Benchmark for C13H6F4O4S (P212121)

Volume. Calculations give 10.85 Å³/atom with SevenNet-0+D3(BJ) (machine-learned potential) and 10.61 Å³/atom with rVV10. In the lab it is 10.89 Å³/atom (120 K, diffraction).